DFT results

compound, space group, system, functional, remark, result, experimental value
PtTiSi, #186, on the lattice of TiCoSi, r2SCAN-L, -, density of states within about 0.2 eV of the Fermi level 0.347 states/eV per atom, -
IrNbTaHf, #216, -, SevenNet-l3i5 (machine-learned potential), -, shear modulus (Hill average) 33.75 GPa; Young's modulus (Hill average) 96.11 GPa; elastic constant C11 250.8 GPa; elastic constant C12 190.7 GPa; elastic constant C44 36.45 GPa; Poisson's ratio (Hill average) 0.424, -
bismuth niobate, #13, on the lattice of InNbO4, GGA-PBEsol, without LO-TO splitting, top optical phonon 790 cm⁻¹, "unstrained BiNbO4 (Pnna): highest zone-centre phonon = 894 cm⁻¹ (powder, Raman scattering at room temperature)"
RuPd3Si8, #221, -, AM05, doubtful, density of states within about 0.4 eV of the Fermi level 0.227 states/eV per atom, -
Pd2TlRbCs2S4, #8, +3.38% shear strain between [001] and [010], GGA-PBEsol, -, energy relative to the unstrained cell 2.304 meV/atom; shear stress 0.810 GPa, -
MgCd5S6, C222, -, HSE, -, calculated band gap 2.46 eV, -
Al2GaN3, #129, -1.2% biaxial strain in the (110) plane, PET-OMat-S+D3(BJ) (machine-learned potential), -, "energy relative to the unstrained cell 3.592 meV/atom; mean in-plane stress, positive in tension -5.705 GPa", -
PTe, I4/mmm, -, PET-OMat-S (machine-learned potential), without LO-TO splitting, top optical phonon 391 cm⁻¹, -
silicon disulfide, #33, -0.75% biaxial strain in the (001) plane, HSE, -, lattice constant a 5.850 Å; lattice constant b 7.818 Å; lattice constant c 5.808 Å; density 2.306 g/cm³; mean distance to the nearest neighbour 2.125 Å; shortest distance from S to its first shell of neighbours 2.124 Å, "unstrained SiS2 (Ibam): density = 2020 kg/m³, or 2.02 g/cm³ (298 K)"
Sc2O2Se, #164, "-3% uniaxial strain along [0001], other dimensions held", GGA-PBEsol, without LO-TO splitting, top optical phonon 516 cm⁻¹, -
Ca2BaP2, #164, "+3% uniaxial strain along [11-20], other dimensions held", r²SCAN, -, mean distance to the nearest neighbour 2.997 Å; shortest distance from Ba to its first shell of neighbours 3.418 Å; longest distance from Ba to its first shell of neighbours 3.482 Å, -
Bi2Ca3Sr2O2, #115, -, mBEEF, -, energy of formation -1.87 eV per atom, -
Rb2Mg2H4ClF, I4/mmm, -, rVV10, -, calculated smallest direct gap 2.039 eV, -
Hg4Se3Te, Cm, -, DFT-LDA, -, volume 29.3 Å³ per atom, -
Cu2SrSiS3Se, #1, +0.8% biaxial strain in the (001) plane, GGA-PBEsol, -, "energy relative to the unstrained cell 1.062 meV/atom; mean in-plane stress, positive in tension 1.036 GPa", -
ZnPb6STe6, #160, -, GGA-PBEsol, -, lowest optical phonon at the zone centre (negative if imaginary) 23.28 cm⁻¹, -